DFT results

At the r2SCAN level, a MnCu2Te3(101) slab (space group Fdd2) shows a surface energy of 0.23 J/m².
At the r2SCAN level, AlFe4Ge (space group P3m1) shows a reflectance at 58.4 nm by TDDFT of 14.6 %, a reflectance at 30.4 nm by TDDFT of 0.47 %, a depth of absorption at 58.4 nm by TDDFT of 11.5 nm and a depth of absorption at 30.4 nm by TDDFT of 25.0 nm.
Experiment gives Cu3PS4 (Pmn21) a volume of 17.52 Å³/atom (diffraction). At the r2SCAN level, enargite-type Cu3PS4 shows a volume of 17.1 Å³ per atom.
According to r2SCAN, an ordered LiMg0.25Hg0.75(010) slab (space group Immm) has a surface energy of 0.65 J/m².
According to r2SCAN, Mg2MnGa3 (space group R-3m) has a volume of 16.9 Å³ per atom.
At the r²SCAN+U level, PbZnVO5H (space group P2_12_12_1) shows a formation energy of -1.88 eV per atom.
At the r²SCAN+rVV10, for the best-conducting or the mean polarisation level, InLa4Sb2 (space group I-42d) (remark: above a zero of ε1 at 1.41 eV that is too damped to count) shows an energy of the lowest plasmon for the best-conducting or the mean polarisation of 12.75 eV.
According to linear response in PBEsol, Au2YSi2 (space group I4/mmm) has an electron-phonon coupling λ of 0.36.